Computed values

## CuMnO2 [P-1], at 10 GPa
LDA results
largest spin moment on one atom: 3.119 μB
expt.: CuMnO2 (triclinic low-temperature crednerite (C-1 setting), P-1) at ambient pressure: ordered moment 3.03 μB (for Mn, 4 K, neutron powder diffraction)

## Sc3Ga2N5 [C2/m]
PBEsol results
mean distance from the Ga site to its 6 nearest neighbours: 2.169 Å

## GaAl2As3 [I-4m2], +2% [001] uniaxial strain
PBEsol results
mean transverse strain: -0.635 %

## GeO2 [Fm-3m]
r²SCAN results
remark: doubtful: it includes the strain energy of another functional's geometry
formation energy: -1.10 eV per atom
expt.: GeO2 (phase not stated): formation enthalpy -580 kJ/mol (298 K)

## rutile TiO2 [P42/mnm]
GW (G0W0 from PBEsol) results
calculated smallest direct gap: 3.277 eV
expt.: smallest direct gap 3.2 eV (rutile)

## Fe5Si3 [P63/mcm], -1.2% biaxial strain in the (0001) plane
r²SCAN results
net magnetic moment: 1.08 μB per atom
expt.: unstrained Fe5Si3 (D8_8 (Mn5Si3 type), P63/mcm): saturation moment per atom 0.606 μB (0 K)

## Mg14SiPb [Amm2]
SevenNet-l3i5 (machine-learned potential) results
formation energy: 0.03 eV per atom

## Bi4Se3S3, freestanding sheet
r2SCAN+rVV10 results
remark: doubtful: it includes the strain energy of another functional's geometry
formation energy: -0.25 eV per atom

## YIn3O6 [R3]
PBEsol results
mean electron effective mass: 0.25 electron masses

## CaSnO2 [P4mm]
HSEsol results
calculated band gap: 2.33 eV

## SrH4As2O8 [P-1]
PBE results
formation energy: -1.46 eV per atom

## Ta3CN2 [C2/m], +1% axial strain along [100] at fixed cross-section
r²SCAN results
density of states within about 0.4 eV of the Fermi level: 0.342 states/eV per atom
energy relative to the unstrained cell: 1.655 meV/atom
uniaxial stress, positive in tension: 5.037 GPa